Calculated properties

V3B4 [Immm], (100) surface plane, 7.4 Å film by DFT-LDA → N(E) within ~0.2 eV of E_F 0.438 states/eV per atom
AlAs, (110)-oriented film, about 14 Å thick, with Sb for the outermost As by revTPSS → electron affinity χ 4.46 eV
ScHf2C3 [P-3m1] by SevenNet-0 (machine-learned potential) → average volume per atom 12.8 Å³ per atom
MgZnO2 [Cm], neutral O-site vacancy (site 2 of 8), 32-atom cell, from the pure elements by r2SCAN meta-GGA (remark: doubtful: it includes the strain energy of another functional's geometry) → defect formation energy 5.86 eV
LaYTa2O8 [C2], neutral Y-on-Ta antisite (site 1 of 2), 24-atom cell, from the pure elements by PET-OMat-S (machine-learned potential) → defect formation energy 3.85 eV
TiSi2C3 [I-4m2], neutral Ti vacancy, 54-atom cell, from the pure elements by DFT (PBE) → defect formation energy 6.75 eV
CoCu2 [I4/mmm], (001) surface plane, 5.5 Å film by DFT-LDA → electron work function 5.07 eV
epsilon-Ag3Sn, (100) surface plane, 4.9 Å film by DFT (PBE) → electron work function 4.39 eV
Mn2Sb [P4/nmm], (100) surface plane, 5.8 Å film by DFT-LDA (remark: not the ground state) → net spin moment 2.01 Bohr magnetons per atom
BiSb3SeTe5 [Cm], I substituting for Te (site 2 of 5), 1 in 15 by PBE+D3(BJ) → unit-cell parameter a 7.535 Å, b-axis length 4.282 Å, unit-cell parameter c 19.63 Å, average nearest-neighbor distance at the 3-coordinate dopant site 3.190 Å, lattice volume change on a per-atom basis 0.956 %
Zr2CS MAX phase, neutral C-site vacancy, 32-atom cell by DFT (PBE) → N(E) within ~0.4 eV of E_F 0.343 states/eV per atom
calcite-type GaBO3 [R-3c], Sn substituting for Ga, 1 in 8 by r2SCAN meta-GGA (remark: doubtful) → largest local spin magnetic moment μ_spin 0.208 μ_B
anatase HfO2 [I41/amd], (100) surface, 4.0 Å film by r2SCAN meta-GGA → calculated band gap E_g 4.84 eV [experiment: bulk HfO2 (monoclinic, P21/c): band gap = 5.7 eV]
Cd2Mg8S8TeSe [Pm] by MACE-MPA-0 (machine-learned potential) → average volume per atom 25.3 Å³ per atom
3R-MoS2 [R3m], sheet, 3 layers by PBE0@PBE (remark: doubtful) → valence band maximum below the vacuum level 5.70 eV [experiment: MoS2 (2H monolayer, P63/mmc): ionisation energy = 6.02 eV (monolayer, UPS)]
ZrTaN2 [C2/m], (010) surface plane, 6.1 Å film by DFT (PBEsol) → surface formation energy 2.59 J m-2
TiMoS4 [P-6m2] by r2SCAN+D3(BJ) → N(E) within ~0.4 eV of E_F 0.168 states/eV per atom
In6P3As2Sb [P-4m2], neutral In vacancy (site 2 of 3), 24-atom cell, from the pure elements by WC (remark: doubtful: it includes the strain energy of another functional's geometry) → defect formation energy 2.17 eV
rutile SnO2 [P4_2/mnm], (001) surface plane, 8.1 Å film by optB86b-vdW → electron affinity χ 6.16 eV [experiment: SnO2 (rutile, P42/mnm): electron affinity = 4.5 eV (approximate, from conduction band minimum versus vacuum)]
hexagonal Li3P, (11-20) surface plane, 6.3 Å film by PBE+D3 → valence band maximum below the vacuum level 4.19 eV
ZrSn2S6, P substituting for S (next to 1 Sn and 2 Zr) in a sheet, 8.33% P by DFT-LDA → valence band maximum below the vacuum level 6.29 eV
Li2TaNbO6 [R-3], (11-20) surface plane, 5.2 Å film by DFT (PBE) (remark: doubtful: the cells may differ in a second way, such as a distortion that only some of them made, so their differences needn't come from the stated change) → valence band maximum below the vacuum level 6.64 eV
K4I3Cl [Pm-3m] by DFT (PBEsol) → density 2.928 g/cm^3, nearest-neighbor distance averaged over all atoms 3.437 Å, unit-cell parameter a 6.873 Å, average bond length from I to its 6 closest atoms 3.437 Å, average bond length from Cl to its 6 closest atoms 3.437 Å
BaSrMgWO6 [F-43m] by BLYP → average volume per atom 13.7 Å³ per atom
In4GaP2As3 [R3m], (11-20) surface plane, 4.2 Å film by DFT (PBEsol) → valence band maximum below the vacuum level 5.27 eV
Bi5SbSeTe8 [Cm] by PBE+D3 → calculated E_g^dir 0.182 eV
In3Ga2As5 [Imm2], (100) surface, 8.4 Å film by r2SCAN meta-GGA → valence band maximum below the vacuum level 5.19 eV
In2PAs [R3m], (11-20) surface plane, 8.5 Å film by DFT (PBEsol) → valence band maximum below the vacuum level 5.08 eV
Pt4Si3Ge [Pm], under -3% of biaxial strain in the (001) plane (on the ordered crystal's own axes) by DFT (PBE) → N(E) within ~0.4 eV of E_F 0.282 states/eV per atom
Li2GaAlO4 [C222_1], Ti substituting for Al, 25% Ti by RPBE → calculated largest eigenvalue gap in the neighborhood of the Fermi level 4.039 eV, calculated occupied-unoccupied gap 0.000 eV
InAlP2 [Cm] by r2SCAN meta-GGA → Debye temperature from elastic wave velocities 394.4 K
rock-salt TiN [Fm-3m], neutral N self-interstitial, 32-atom cell by DFT (PBEsol) → maximum host-atom displacement Δr_max 0.642 Å